Calculated properties

| formula | symmetry | experimental value | theory | result |
|---|---|---|---|---|
| Lu2NiSb4 | P-4m2, no. 115 | - | DFT (r2SCAN) | net magnetic moment μ 0.00 Bohr magnetons per atom |
| ThCuPO | P4/nmm, no. 129 | - | DFT (r2SCAN) | volume per atom 15.7 A^3/atom |
| Rb3Sr2Pd10Tl5 | C2/m, no. 12 | - | DFT (r2SCAN) | E_form -0.31 eV atom⁻¹ |
| Cu3PaS4 | P-43m | - | hybrid DFT (HSE06) | calculated direct band gap 1.56 eV |
| Sr3MgSiP4 | C2, no. 5 | - | hybrid DFT (HSE06) | calculated direct band gap 2.07 eV |
| K2TlLu3O6 | C2/m, no. 12 | - | hybrid DFT (HSE06) | calculated direct band gap 4.16 eV; calculated band-gap energy (incl. SOC) 3.62 eV; density ρ 7.95 g cm⁻³; energy above the convex hull of competing phases 45 meV atom⁻¹ |
| SrLaV2O6 | Fm-3m, no. 225 | - | DFT (r2SCAN) | net magnetic moment μ 0.00 Bohr magnetons per atom |
| Rb2Mn3SnAs4 | Cm | - | r²SCAN+rVV10 | volume per atom 25.7 A^3/atom |
| CuCrCl4F | C2/c | - | r²SCAN+U | transport spin polarization for the optimal current direction 0.0 %; maximum altermagnetic spin splitting 0.00 eV; average altermagnetic spin splitting 0.000 eV; energy by which the lowest altermagnetic ordering is favored over its best non-AM competitor -6.9 meV per magnetic atom |
| CuP2O6 | I4_122, no. 98 | - | DFT (PBE) | site magnetic moment (max.) 0.66 μB; saturation magnetization 0.05 T; energetic preference for ferromagnetism over the lowest-lying alternative ordering -0.1 meV per magnetic atom |
| scheelite-type AgTcO4 | I4_1/a, no. 88 | - | r²SCAN+rVV10 | density ρ 5.69 g cm⁻³; energy above the convex hull of competing phases -166 meV atom⁻¹; cohesive energy 4.78 eV atom⁻¹ |
| monoclinic BiMnO3 | C2/c, no. 15 | BiMnO3 (perovskite): density = 8.43 g/cm³ (from unit-cell volume) | r²SCAN+rVV10 | density ρ 8.62 g cm⁻³; cohesive energy 4.66 eV atom⁻¹; density of states at the Fermi level 0.04 per eV per atom |
| Ag2AuCl4 | Cmmm, no. 65 | - | r²SCAN+rVV10 | energy above the convex hull of competing phases 40 meV atom⁻¹ |
| NiO2 | Pnnm, no. 58 | - | DFT (PBE) | density ρ 5.64 g cm⁻³; energy above the convex hull of competing phases 118 meV atom⁻¹; cohesive energy 4.25 eV atom⁻¹; density of states at the Fermi level 0.60 per eV per atom |
| Cs3Mo2Cl9 | R3m | Cs3Mo2Cl9 (P63/mmc): volume = 29.37 Å³/atom (diffraction) | r²SCAN+U+rVV10 | volume per atom 29.1 A^3/atom |
| P8O17 | P1 | - | r²SCAN+D4 | density ρ 2.40 g cm⁻³; energy above the convex hull of competing phases 84 meV atom⁻¹ |
| Li5Cu3Se4 | P-43m | - | r²SCANh | calculated direct band gap 2.18 eV; density ρ 4.50 g cm⁻³; energy above the convex hull of competing phases 15 meV atom⁻¹ |
| KSnSb | P6_3mc, no. 186 | - | DFT (r2SCAN) | E_form -0.44 eV atom⁻¹ |
| CoPa2O6 | P-3m1 | - | r²SCAN+U | calculated direct band gap 2.94 eV |
| YAP (YAlO3) | - | - | DFT (r2SCAN) | calculated direct band gap 6.27 eV |
| LaMn2AsF4 | I-4m2 | - | r²SCAN+U | E_form -2.66 eV atom⁻¹ |
| orthorhombic CsAgCl2 | - | - | optB86b-vdW | E_form -1.40 eV atom⁻¹ |
| UHTe | P4/nmm, no. 129 | - | DFT (PBE) | calculated Eg 0.00 eV |
| Be3Nb2S6 | Pm, no. 6 | - | DFT (r2SCAN) | density ρ 3.81 g cm⁻³; energy above the convex hull of competing phases 88 meV atom⁻¹; cohesive energy 5.01 eV atom⁻¹ |